- In2Ga2N3Sb (space group No. 38): r2SCAN+SOC theoretical band gap 0.00 eV
- Cd5Hg2S6Se (space group No. 44): GW (G0W0 from r2SCAN) theoretical band gap 0.98 eV
- quicklime, uniaxial strain ∥ [110]: +3%: HSE theoretical band gap 5.15 eV [experimental value: unstrained CaO (Fm-3m): band gap 7.0 eV]
- CaPd7 (space group No. 225): r²SCAN theoretical band gap 0.00 eV